Computed values

NaRbS (P4/nmm, No. 129), Pb-for-Na substitution (Pb_Na), 1 of 8 replaced by DD-PBE0 (remark: doubtful: the moment doesn't fit the electron count, so bands are partly filled on this k-mesh) => theoretical max. energy gap near EF 2.501 eV, theoretical highest occupied to lowest unoccupied eigenvalue gap 0.000 eV, total spin magnetic moment of the cell 0.750 Bohr magnetons, largest local magnetic moment (spin contribution) 0.174 Bohr magnetons
β1-F6K2U, Ca-for-K substitution (Ca_K), 16.7% Ca-doped by DFT-r2SCAN => theoretical max. energy gap near EF 3.950 eV, theoretical highest occupied to lowest unoccupied eigenvalue gap 0.000 eV
Ge11Si5 (Cm) by WC => theoretical max. energy gap near EF 0.361 eV, theoretical highest occupied to lowest unoccupied eigenvalue gap 0.361 eV
beta-GaSe, Ag-for-Se substitution (Ag_Se), 1 of 16 replaced by HSE06+D3(BJ) (remark: doubtful) => theoretical max. energy gap near EF 0.628 eV, total spin magnetic moment of the cell 0.500 Bohr magnetons, largest local magnetic moment (spin contribution) 0.045 Bohr magnetons; vs experiment: undoped GaSe (P63/mmc): band gap 2.0 eV
AlGa4In3P8 (Pm, No. 6), neutral Ga-on-In antisite defect (Ga_In) (site 1 of 3), 32-atom supercell by DFT (LDA) => theoretical max. energy gap near EF 0.877 eV, theoretical highest occupied to lowest unoccupied eigenvalue gap 0.877 eV
Al2As3Ga (Pm, No. 6), Zn-for-Al substitution (Zn_Al) (site 4 of 4), 6.25% Zn-doped by DFT-HSE06 => theoretical max. energy gap near EF 1.981 eV, theoretical highest occupied to lowest unoccupied eigenvalue gap 0.000 eV
Hf2LiO6Sc (R3, No. 146) by DFT-PBEsol => theoretical max. energy gap near EF 4.627 eV, theoretical highest occupied to lowest unoccupied eigenvalue gap 4.627 eV
GeO6SiSn (P312, No. 149), neutral O self-interstitial (O_i), 27-atom supercell by DSH => theoretical max. energy gap near EF 4.833 eV, theoretical highest occupied to lowest unoccupied eigenvalue gap 4.833 eV
In2Li2S6Si (Cc, No. 9), neutral Li-on-Si antisite defect (Li_Si), 44-atom supercell by DFT-HSE06 => theoretical max. energy gap near EF 1.573 eV, theoretical highest occupied to lowest unoccupied eigenvalue gap 1.270 eV, total spin magnetic moment of the cell 1 Bohr magnetons, largest local magnetic moment (spin contribution) 0.259 Bohr magnetons; vs experiment: undoped In2Li2S6Si (Cc): band gap 3.61 eV (powder)
Ag2K3RbSb2 (Pm, No. 6), neutral K vacancy (V_K) (site 3 of 3), 32-atom supercell by TPSSh => theoretical max. energy gap near EF 1.284 eV, largest local magnetic moment (spin contribution) 0.124 Bohr magnetons
CsP3Zn4 (P4/mmm, No. 123), Cd-for-Zn substitution (Cd_Zn), 1 of 16 replaced by DFT-HSE06 => theoretical max. energy gap near EF 0.904 eV, theoretical highest occupied to lowest unoccupied eigenvalue gap 0.904 eV
AlPSe3 (C2/m, No. 12) by rVV10 => theoretical max. energy gap near EF 0.525 eV, theoretical highest occupied to lowest unoccupied eigenvalue gap 0.525 eV
GaInN3Sc (C2/m, No. 12) by r²SCANh => theoretical max. energy gap near EF 2.633 eV, theoretical highest occupied to lowest unoccupied eigenvalue gap 2.633 eV
Cl8Hg2PdRb2 (C2/m, No. 12) by DD-RSH-CAM => theoretical max. energy gap near EF 5.989 eV, theoretical highest occupied to lowest unoccupied eigenvalue gap 5.989 eV
Mg3O8V2 (Cmce, No. 64) by CAM-B3LYP => theoretical max. energy gap near EF 8.347 eV, theoretical highest occupied to lowest unoccupied eigenvalue gap 8.347 eV; vs experiment: optical gap 3.85 eV (fundamental absorption boundary, optical absorption)
scheelite-type O4VY (I41/a, No. 88) by BEEF-vdW => theoretical max. energy gap near EF 2.783 eV, theoretical highest occupied to lowest unoccupied eigenvalue gap 2.783 eV; vs experiment: O4VY (I41/amd): band gap 3.5 eV (host of activated phosphor)
CuGeSe7Y3 (P63, No. 173), Mn-for-Cu substitution (Mn_Cu), 1 of 4 replaced by r²SCAN+rVV10 (remark: doubtful: the moment doesn't fit the electron count, so bands are partly filled on this k-mesh) => theoretical max. energy gap near EF 1.146 eV, theoretical highest occupied to lowest unoccupied eigenvalue gap 0.000 eV
Hf2Se10TiZr2 (P3m1, No. 156) by HSE06+D3(BJ) => theoretical max. energy gap near EF 0.742 eV, theoretical highest occupied to lowest unoccupied eigenvalue gap 0.742 eV
cubic CdO2 (Pa-3, No. 205), neutral O vacancy (V_O), 24-atom supercell by DFT-HSE06 => theoretical max. energy gap near EF 2.532 eV, theoretical highest occupied to lowest unoccupied eigenvalue gap 2.532 eV
K4ThO4 (C2/m) by r²SCAN+rVV10 => theoretical max. energy gap near EF 1.554 eV, theoretical highest occupied to lowest unoccupied eigenvalue gap 1.554 eV
HgS3SeZn3 (R3m, No. 160), neutral Zn-on-Hg antisite defect (Zn_Hg), 32-atom supercell by RS-DDH+SOC => theoretical max. energy gap near EF 1.980 eV, theoretical highest occupied to lowest unoccupied eigenvalue gap 1.980 eV
cubic perovskite O3SiSr, Ti-for-Sr substitution (Ti_Sr), 1 of 8 replaced by r²SCANh (remark: doubtful) => theoretical max. energy gap near EF 3.029 eV, theoretical highest occupied to lowest unoccupied eigenvalue gap 1.894 eV, total spin magnetic moment of the cell 2 Bohr magnetons, largest local magnetic moment (spin contribution) 1.710 Bohr magnetons
cubic BaO3Sn, Gd-for-Ba substitution (Gd_Ba), 25% Gd-doped by DSH => theoretical max. energy gap near EF 2.851 eV, theoretical highest occupied to lowest unoccupied eigenvalue gap 0.000 eV; vs experiment: undoped BaO3Sn (cubic perovskite, Pm-3m): band gap 2.99 eV (single crystal, 300 K, optical absorption)
H2ILiSe (Pmma, No. 51), neutral Li self-interstitial (Li_i), 40-atom supercell by DFT-HSE06 => theoretical max. energy gap near EF 2.656 eV, theoretical highest occupied to lowest unoccupied eigenvalue gap 1.285 eV, total spin magnetic moment of the cell 1 Bohr magnetons, largest local magnetic moment (spin contribution) 0.250 Bohr magnetons
LuN2Nb (P63/mmc, No. 194), neutral Lu vacancy (V_Lu), 32-atom supercell by DFT-HSE06 => theoretical max. energy gap near EF 0.236 eV, theoretical highest occupied to lowest unoccupied eigenvalue gap 0.000 eV
SSeSi (C2/m, No. 12), Bi-for-Si substitution (Bi_Si), 1 of 12 replaced by HSE06+D3(BJ) => theoretical max. energy gap near EF 2.203 eV, theoretical highest occupied to lowest unoccupied eigenvalue gap 0.897 eV, total spin magnetic moment of the cell 1 Bohr magnetons, largest local magnetic moment (spin contribution) 0.251 Bohr magnetons
Ag3AsO4 (P-1, No. 2), S-for-O substitution (S_O) (2-fold site), 1 of 16 replaced by DFT-HSE06 => theoretical max. energy gap near EF 1.293 eV, theoretical highest occupied to lowest unoccupied eigenvalue gap 1.293 eV; vs experiment: undoped Ag3AsO4 (P-43n): band gap 1.6 eV (powder)
In2Ga2P3As (Pm) by DFT-r2SCAN => theoretical max. energy gap near EF 0.856 eV, theoretical highest occupied to lowest unoccupied eigenvalue gap 0.856 eV
In5As3S3 (Pm), neutral S vacancy (2-fold site), 33-atom cell by DD-RSH-CAM => theoretical max. energy gap near EF 0.784 eV, theoretical highest occupied to lowest unoccupied eigenvalue gap 0.784 eV
CdS6Se2Zn7 (P1, No. 1), neutral S vacancy (V_S) (site 1 of 6), 32-atom supercell by DFT-HSE06 => theoretical max. energy gap near EF 2.385 eV, theoretical highest occupied to lowest unoccupied eigenvalue gap 2.385 eV
Rb2KInF6 (I4/m), Pb substituting for In, 1 in 4 by evGW0@r²SCAN (remark: doubtful) => theoretical max. energy gap near EF 3.902 eV
BiLi2SbTe4 (P2/m, No. 10), Si-for-Sb substitution (Si_Sb), 1 of 4 replaced by DFT-PBEsol => theoretical max. energy gap near EF 0.627 eV, theoretical highest occupied to lowest unoccupied eigenvalue gap 0.000 eV